Simulation summary

Compound; Space group; Functional; Result; expt.
MgNiPtO4; Imma, no. 74; r2SCAN+U; volumetric mass density 7.36 g/cm³; -
NdTeI; R-3m, no. 166; GGA-PBE; enthalpy of formation -1.34 eV per atom; -
NaClO4; P3_121, no. 152; GGA-PBE; "modulus of rigidity 6.7 GPa; E-modulus 17 GPa"; -
wurtzite ZnTe; P63mc; HSE06 hybrid DFT; theoretical minimum direct band gap 2.26 eV; ZnTe (P63mc): band gap 2.3 eV (nanostructure, micro-photoluminescence of single nanowires at room temperature)